Calculated properties

## cadmium metavanadate (CdV2O6) (#8)
r2SCAN+rVV10 results
mean atomic volume: 11.8 A^3/atom
measured: CdV2O6 (C2/m): volume = 12.01 Å³/atom (diffraction)

## TiTa2MoP4 (#25)
r2SCAN+rVV10 results
mean atomic volume: 15.1 A^3/atom

## TaPt2 (#63)
PBE results
mean atomic volume: 16.4 A^3/atom
measured: volume = 15.90 Å³/atom (diffraction)

## EuNbO3 (#221)
r²SCAN results
mean atomic volume: 13.1 A^3/atom
measured: EuNbO3 (Imma): volume = 12.99 Å³/atom (300 K, diffraction)

## ZnMnS2 (#26)
r²SCAN results
mean atomic volume: 20.5 A^3/atom

## chalcopyrite BeCN2 (#122)
r²SCAN results
mean atomic volume: 6.1 A^3/atom

## AcVO4 (#88)
r²SCAN results
mean atomic volume: 14.4 A^3/atom

## Ba3BiO3I3 (#11)
r2SCAN+rVV10 results
mean atomic volume: 31.1 A^3/atom

## TiMo2AlC2 (P63/mmc)
r²SCAN results
mean atomic volume: 12.1 A^3/atom

## Ti4Ni4Be2Si5 (#139)
r²SCAN results
mean atomic volume: 12.3 A^3/atom

## LiLaSiO4 (P21/c)
r²SCAN results
mean atomic volume: 12.4 A^3/atom

## Ag4Hf3O8 (#166)
PBE results
mean atomic volume: 15.5 A^3/atom

## K2PbP4O12 (#140), spin-paired calculation
r²SCAN results
mean atomic volume: 14.4 A^3/atom

## MnFe2Au (#129)
r²SCAN results
mean atomic volume: 14.2 A^3/atom

## Th3Ir2CuGa3 (#189)
r²SCAN results
mean atomic volume: 20.5 A^3/atom

## DyPt2Sb (#62)
PBE results
mean atomic volume: 20.9 A^3/atom

## CsVF3 (#194)
r2SCAN+U results
mean atomic volume: 18.4 A^3/atom

## sulfur(II) bromide (SBr2) (#9)
rev-vdW-DF2 results
mean atomic volume: 29.4 A^3/atom

## PtPb2 (#225)
r²SCAN results
mean atomic volume: 25.7 A^3/atom

## LaNi2H7 (#191)
r²SCAN results
mean atomic volume: 7.8 A^3/atom

## Lu3YTe6 (#12)
r2SCAN+rVV10 results
mean atomic volume: 33.1 A^3/atom

## Sr3MnFe2O8 (#123)
r²SCAN results
mean atomic volume: 12.2 A^3/atom

## Tl2Ra2O5 (#46)
r²SCAN results
mean atomic volume: 19.0 A^3/atom

## Zn2Ni3GaO8 (#160)
r²SCAN results
mean atomic volume: 9.9 A^3/atom

## LiScZrO4 (#95)
r²SCAN results
mean atomic volume: 12.3 A^3/atom

## Ba3La2Fe3O12 (P1)
r2SCAN+U results
mean atomic volume: 13.7 A^3/atom

## half-Heusler LuPtBi
r²SCAN results
mean atomic volume: 24.2 A^3/atom

## Ca2Mn2AsCl5 (#164)
r2SCAN+U+rVV10 results
mean atomic volume: 25.0 A^3/atom

## Pd2InBi (#123)
r²SCAN results
mean atomic volume: 19.5 A^3/atom

## Cd2CrO4 (#227)
r2SCAN+U results
mean atomic volume: 12.6 A^3/atom

## KBaPb6 (#225)
r2SCAN+rVV10 results
mean atomic volume: 31.8 A^3/atom

## Cs3CeF6 (#225)
r²SCAN results
mean atomic volume: 26.3 A^3/atom
measured: volume = 24.48 Å³/atom (diffraction)